DFT results

1. monoclinic TiGeSi4N8 (space group Pm, #6): PET-MAD-S 1.6 (machine-learned potential) shear modulus (VRH average) 85.13 GPa, Hill-averaged Young's modulus 224.6 GPa, ν_VRH 0.319, longitudinal wave velocity of the polycrystalline aggregate 9.391 km/s, speed of sound (shear waves, polycrystal) 4.841 km/s, Debye temperature from elastic wave velocities 720.0 K
2. hexagonal AgCo (space group P-6m2, #187): GGA-PBE net magnetization 0.85 μB/atom
3. tetragonal CaPbHfTiO6 (space group I-4, #82), -1% equibiaxial strain in (110): GGA-PBE calculated bandgap energy 2.52 eV
4. cubic Ag (space group Im-3m, #229): EAM (force field) volume per atom 17.7 Å3/atom; vs measured: Ag (Fm-3m): volume = 17.05 Å³/atom (293 K, diffraction)
5. CuSnO2 (space group P4mm): r²SCAN (remark: doubtful) density of electronic states g(E) within roughly 0.2 eV on either side of the Fermi level 0.286 states/eV per atom
6. rhombohedral CoAl3 (space group R-3m, #166): PET-OMat-S (machine-learned potential) C44 50.59 GPa, ν_VRH 0.287, longitudinal wave velocity of the polycrystalline aggregate 6.516 km/s, speed of sound (shear waves, polycrystal) 3.562 km/s, Debye temperature from elastic wave velocities 486.5 K
7. monoclinic Fe3Co8Pd (space group P2/m, #10), +1% equibiaxial strain in (010): GGA-PBEsol calculated bandgap energy 0.00 eV
8. Al7N2P3As2 (space group Cm), at 1.5 GPa: GFN1-xTB (tight binding) volume per atom 18.0 Å3/atom